DFT results

| Crystal | Symmetry | Case | experiment | Theory | Remark | V/N [A^3/atom] |
|---|---|---|---|---|---|---|
| Co2NbTi | No. 225 | - | - | optB88-vdW | - | 13.8 |
| Al2C3Ta | No. 164 | - | - | MACE-MPA-0 (machine-learned potential) | - | 10.4 |
| LaMgNi2Si2 | No. 164 | - | - | LAK | - | 17.4 |
| AsMg2Sb3 | No. 5 | - | - | HSEsol+SOC | - | 28.3 |
| Ca4SSe3 | No. 65 | -3.6% biaxial strain in the (001) plane | - | DFT (PBEsol) | - | 23.3 |
| Ca2Cu2PAs | P-6m2 | - | - | PET-OMAD-S (machine-learned potential) | - | 18.6 |
| CdNi4Sc | No. 216 | - | - | DFT (r2SCAN) | - | 13.2 |
| As3Ga3In2P2 | No. 44 | +1% biaxial strain in the (001) plane | - | DFT (r2SCAN) | - | 24.1 |
| Ge3Si7 | R3m | +1.5% biaxial strain in the (0001) plane | - | hybrid DFT (HSE06) | - | 21.4 |
| MgO4Zn3 | No. 166 | at 8 GPa | - | DFT-LDA | - | 8.9 |
| 3R-CCl2Lu2 | - | - | - | rVV10 | doubtful: it relaxed to a cell whose proportions differ from the given one's by over 8% | 20.5 |
| InS2Sc | No. 194 | -3% biaxial strain in the (0001) plane | - | DFT (PBEsol) | - | 20.4 |
| Be2HgS4Zn | No. 111 | -0.5% biaxial strain in the (001) plane | - | PET-OMAD-S (machine-learned potential) | - | 17.7 |
| Al2H2SSe | No. 1 | - | - | HSE06+D3(BJ) | doubtful: the cell isn't fully relaxed | 19.2 |
| Cr3Pd2 | No. 69 | - | - | DFT (PBEsol) | - | 12.6 |
| AgAl7 | No. 65 | - | - | DFT-LDA | - | 15.8 |
| MgPb4Se3S2 | Immm | - | - | DFT (r2SCAN) | - | 26.6 |
| Co3Ru | No. 166 | - | - | SevenNet-l3i5 (machine-learned potential) | - | 11.9 |
| TaNbV4 | F-43m | - | - | MACE-MPA-0 (machine-learned potential) | - | 15.2 |
| alpha-CF4 | - | at 4 GPa | CF4 (C2/c) at ambient pressure: volume 13.32 Å³/atom (diffraction) | BEEF-vdW | doubtful: the pseudopotential, basis or grid may have caused an error | 11.0 |
| Ga2AlAs3 | P3m1 | +3.6% biaxial strain in the (0001) plane | - | GFN1-xTB (tight binding) | - | 24.5 |
| Mg2Cd3SSe4 | R3m | +0.75% biaxial strain in the (0001) plane | - | DFT (r2SCAN) | - | 27.3 |
| Mg2Zn2STe3 | Pmm2 | +2% uniaxial strain along [100] | - | DFT (PBEsol) | - | 28.1 |
| Al3As2In3P4 | No. 156 | - | - | DFT (PBEsol) | - | 23.7 |
| Ga5N6Sc | No. 115 | - | - | PET-OMat-S (machine-learned potential) | - | 12.2 |
| GaPtZr | No. 194 | - | - | DFT (r2SCAN) | - | 17.2 |
| BiCdInMg | No. 47 | - | - | DFT (r2SCAN) | - | 25.5 |
| Ge3Hf4SiTa4 | No. 38 | - | - | DFT (r2SCAN) | - | 18.1 |
| Al2As3In5P4 | No. 160 | +0.8% biaxial strain in the (0001) plane | - | GFN1-xTB (tight binding) | - | 25.3 |
| SO2 | P1 | - | SO2 (Aea2): volume 18.45 Å³/atom (143 K, diffraction) | PET-MAD-S 1.6+D3(BJ) (machine-learned potential) | - | 18.2 |
| InGa3P4 | Pmm2 | - | - | PBEsol+D3(BJ) | - | 21.2 |
| Ag2BaMgSi | No. 119 | - | - | N12 | - | 22.9 |